Simulation summary

barium cadmium phosphide (BaCd$_{2}$P$_{2}$) (P$\bar{3}$m1, No. 164), +1.6% biaxial strain in the (0001) plane by GW (G0W0 from PBE) => theoretical smallest direct gap 1.018 eV [expt.: unstrained BaCd2P2 (P-3m1): band gap = 1.46 eV (powder, photoluminescence)]
Zr2CSi (Pmmn) by PET-MAD-S 1.6 (machine-learned potential) => lowest optical phonon at the zone centre (negative if imaginary) 89.52 cm⁻¹